First-principles data

Task: estimate the HISS result for PtZn2Ga (space group P4/mmm).
Answer: volume 14.9 Å³/atom

Task: estimate the r2SCAN+D4 result for InGa2N2As (space group P3m1) (at 5 GPa).
Answer: volume 15.5 Å³/atom

Task: estimate the r2SCAN+D3(BJ) result for Ba3NF3 (space group Pm-3m).
Answer: volume 23.7 Å³/atom

Task: estimate the vdW-DF3-opt2 result for ordered GaP0.25As0.25Sb0.5 (space group Pmm2) (+0.75% uniaxial strain along [010]).
Answer: volume 25.4 Å³/atom

Task: estimate the PBEsol+D3(BJ) result for Cd2Al2Se5 (space group P-3m1).
Answer: volume 23.1 Å³/atom

Task: estimate the PET-OMAD-S+D3(BJ) (machine-learned potential) result for ZrSSe (space group P2_1/m) (+0.75% biaxial strain in the (100) plane).
Answer: volume 21.9 Å³/atom

Task: estimate the GGA-PBEsol result for pyrite-type cadmium peroxide (-2.4% biaxial strain in the (110) plane).
Answer: volume 12.2 Å³/atom

Task: estimate the HSE result for iridium monoboride (space group I4_1md).
Answer: volume 10.5 Å³/atom

Q: What does r²SCAN give for YMnRuGe2 (space group F222)?
A: The volume is 17.4 Å³/atom.

Task: estimate the PET-OMAD-S (machine-learned potential) result for ordered In0.5Ga0.5S (space group I4/mcm).
Answer: volume 22.1 Å³/atom

Q: What does EAM (force field) give for AlW2Ti (space group Imm2) (remark: doubtful: it relaxed to a cell whose proportions differ from the given one's by over 8%)?
A: The volume is 16.8 Å³/atom.

Task: estimate the GGA-PBEsol result for Y2RhSi2 (space group P4/mbm).
Answer: volume 18.6 Å³/atom

Task: estimate the HSE result for ZrNb3C3 (space group R3m) (at 1.5 GPa).
Answer: volume 12.7 Å³/atom

Q: What does r²SCAN give for Y2Ir2Cu (space group Immm)?
A: The volume is 19.5 Å³/atom.

Task: estimate the r2SCAN+D3(BJ) result for Te2Se (space group R3m) (at 0.5 GPa).
Answer: volume 30.3 Å³/atom

Q: What does optB88-vdW give for B1 cadmium selenide (-1% biaxial strain in the (001) plane)?
A: The volume is 23.3 Å³/atom.
In the lab, unstrained CdSe (P63mc) shows a volume of 28.05 Å³/atom (diffraction).

Task: estimate the BEEF-vdW result for half-Heusler ScPtSb.
Answer: volume 22.0 Å³/atom

Task: estimate the optB88-vdW result for palladium monogermanide (space group P2_13) (at 10 GPa).
Answer: volume 15.6 Å³/atom
Experimentally, PdGe (Pnma) at ambient pressure has a volume of 15.75 Å³/atom (diffraction).

Task: estimate the HSE result for SrAl2SnSi (space group I4mm) (remark: doubtful: it relaxed to a cell whose proportions differ from the given one's by over 8%).
Answer: volume 23.9 Å³/atom

Q: What does HSE12s+SOC give for Au2ZrP2 (space group P-3m1)?
A: The volume is 18.1 Å³/atom.

Q: What does r²SCAN give for Zr3InB (space group Pm-3m)?
A: The volume is 20.2 Å³/atom.

Q: What does Hartree-Fock+SOC give for ordered Mg0.2Cd0.2Zn0.6Te (space group R3m)?
A: The volume is 34.0 Å³/atom.

Task: estimate the HISS result for LaHfCu2 (space group P4/mmm).
Answer: volume 20.5 Å³/atom

Q: What does PET-OMAD-S (machine-learned potential) give for MgLaNO (space group P4/mmm)?
A: The volume is 15.0 Å³/atom.